Computed values

Task: estimate the HSE06 result for defect chalcopyrite Al2ZnTe4.
Answer: calculated minimum direct band gap 2.517 eV

Q: What does rSCAN give for GaY (space group Cmcm)?
A: The electronic DOS in a window of about ±0.4 eV centered on the Fermi energy is 0.678 states/eV per atom.

Q: What does EAM (force field) give for Al2Ti (space group Cmmm) (+4.5% shear deformation between [100] and [001])?
A: The strain energy Es is 7.975 meV/atom and the shearing stress (τ) is 3.413 GPa.

Task: estimate the LDA result for AlInPSb (space group P222_1) (remark: without LO-TO splitting).
Answer: ω_max(Γ) 375 cm-1

Task: estimate the vdW-DF-C09 result for PtTa2S4Se2 (space group C2/m).
Answer: mean atomic volume 19 Å3/atom

Task: estimate the r2SCAN result for MoHf2C3 (space group P3m1).
Answer: crystallographic density Dx 9.203 g/cc, mean nearest-neighbour distance 2.061 Å, cell parameter a 3.458 Å, lattice parameter c 8.522 Å and mean distance between the hafnium site and the 4 closest atoms 2.166 Å

Q: What does PBEsol give for InCu4Ca (space group F-43m)?
A: The mean atomic volume is 15 Å3/atom.

Task: estimate the LAK result for HfTe (space group P-6m2).
Answer: mean atomic volume 24 Å3/atom

Q: What does HISS give for MoSi2 (space group P4/mmm)?
A: The calculated energy band gap is 0.0 eV.

Task: estimate the r2SCAN result for Be2CuGaSe4 (space group I-42m) (remark: without LO-TO splitting).
Answer: ω_max(Γ) 508 cm-1

Task: estimate the PBEsol result for MgP4 (space group P2_1/c) (remark: without LO-TO splitting).
Answer: ω_max(Γ) 479 cm-1

Task: estimate the optB88-vdW result for Ru2Si (space group Fm-3m) (P = 4 GPa).
Answer: mean atomic volume 15 Å3/atom

Q: What does PBEsol give for Sn2Si3C3 (space group Pm) (remark: without LO-TO splitting)?
A: The ω_max(Γ) is 1023 cm-1.

Task: estimate the r2SCAN result for Pb2GeSiS8 (space group C2/m) (remark: without LO-TO splitting).
Answer: ω_max(Γ) 395 cm-1

Q: What does r2SCAN give for WTa4 (space group R-3m)?
A: The mean atomic volume is 18 Å3/atom.

Q: What does PBEsol give for IrMo3 (space group Pm-3n) (+1% [111] uniaxial strain)?
A: The frequency of the lowest Γ-point optical mode (negative values denote imaginary frequencies) is 87.11 cm-1.

Task: estimate the HSE06+BSE result for WOF4 (space group I4).
Answer: exciton binding energy (lowest direct state) 3.307 eV, energy of the first bright exciton 4.145 eV and RI at 589 nm (incl. excitons) 1.769

Task: estimate the HSE06 result for GaCuI4 (space group I-4).
Answer: calculated energy band gap 3.2 eV

Q: What does HSE06 give for RbIrS2 (space group R3m)?
A: The calculated energy band gap is 2.3 eV.

Experimentally, CdS (P63mc) has a static permittivity of 8.9 (300 K).
Task: estimate the r2SCAN result for CdS (space group R3m).
Answer: static k value 9

Task: estimate the r2SCAN result for BiKSe2 (space group R3m) (P = 6 GPa).
Answer: static k value 25

Q: What does PBEsol give for SnCGeSi5 (space group Pmm2)?
A: The mean atomic volume is 19 Å3/atom.

Q: What does PBEsol+D3(BJ) give for SnNaAs (space group P6_3mc)?
A: The C44 is 19.66 GPa and the Poisson's ratio (Hill) is 0.249.

Q: What does PBEsol give for SnPd2Y (space group Fm-3m) (P = 5 GPa) (remark: without LO-TO splitting)?
A: The ω_max(Γ) is 186 cm-1.

Task: estimate the rVV10 result for MoV2S5Te (space group P3m1).
Answer: magnetic moment per atom 0.2 μB per atom

Task: estimate the rSCAN result for RhCu2 (space group P-3m1).
Answer: mean atomic volume 13 Å3/atom

Q: What does OFR2 give for HfAs (space group R3m)?
A: The electronic DOS in a window of about ±0.2 eV centered on the Fermi energy is 0.214 states/eV per atom.

Task: estimate the PBEsol result for ZnMgSrN2 (space group I4mm).
Answer: mean atomic volume 16 Å3/atom

In experiments on Cu2BaGeS4 (P31) at ambient pressure, the volume is 21.65 Å³/atom (diffraction).
Task: estimate the AM05 result for Cu2BaGeS4 (space group P3_121) (P = 3 GPa).
Answer: mean atomic volume 20 Å3/atom

Task: estimate the LDA result for SrBa2As2 (space group P-3m1).
Answer: C44 18.77 GPa, highest Γ-point phonon frequency of the simulation cell 149.6 cm-1, Sr3As2–Ba3As2 mixing energy (P-3m1 endmembers as reference) 28.94 meV/atom, Poisson's ratio (Hill) 0.328, polycrystalline longitudinal elastic wave velocity vl 3.347 km s⁻¹ and shear sound speed (polycrystalline) 1.693 km s⁻¹

Task: estimate the TM result for Cu2SrO2 (space group I4_1/amd) (-2% [001] uniaxial strain).
Answer: mean atomic volume 14 Å3/atom

Task: estimate the optB86b-vdW result for Pd2LaBaP2 (space group P-3m1) (P = 1.5 GPa).
Answer: electronic DOS in a window of about ±0.2 eV centered on the Fermi energy 0.267 states/eV per atom